DFT results

Formula, Symmetry, experiment, Theory, Result
ReP2O7, "P21, #4", -, HSE06, calculated min. direct gap 3.45 eV
GaC5NH5I3, "P-1, #2", -, HSE06, calculated min. direct gap 3.87 eV; calculated energy gap including spin-orbit interaction 3.66 eV; calculated Eg^dir (with SOC) 3.68 eV
Cs2RuCl2F4, "Fmmm, #69", -, HSE06, calculated min. direct gap 2.27 eV
CsNa2Tl3Cl6, C2/m, -, HSE06, calculated min. direct gap 4.18 eV; calculated energy gap including spin-orbit interaction 3.96 eV; calculated Eg^dir (with SOC) 3.99 eV
Sr2FeTaO6, "P21/c, #14", "Sr2FeTaO6 (alloy, Pnma): band gap = 2.08 eV (nanostructure, diffuse reflectance)", HSE06, calculated min. direct gap 3.67 eV; calculated energy gap including spin-orbit interaction 3.60 eV
Cs2Na3Cl5, Immm, -, HSE06, calculated min. direct gap 5.78 eV; calculated energy gap including spin-orbit interaction 5.75 eV
BaSrHgSn, "F-43m, #216", -, r²SCAN, calculated min. direct gap 0.57 eV; calculated energy gap including spin-orbit interaction 0.16 eV
Sn2VI6, C2/m, -, r2SCAN+U+rVV10, calculated min. direct gap 1.95 eV; calculated energy gap including spin-orbit interaction 1.84 eV
RbAgZrTe3, "P21/m, #11", -, HSE06, calculated min. direct gap 0.72 eV; calculated energy gap including spin-orbit interaction 0.48 eV; calculated Eg^dir (with SOC) 0.57 eV
Al(HPO4)(H2PO4)·H2O, "P21/c, #14", -, HSE06, calculated min. direct gap 7.78 eV; calculated energy gap including spin-orbit interaction 7.74 eV
AuGeP, "R3m, #160", -, HSE06, calculated min. direct gap 1.90 eV; calculated energy gap including spin-orbit interaction 1.17 eV; calculated Eg^dir (with SOC) 1.71 eV
KTlUO4, "I4mm, #107", -, HSE06, calculated min. direct gap 3.83 eV; calculated energy gap including spin-orbit interaction 3.00 eV; calculated Eg^dir (with SOC) 3.52 eV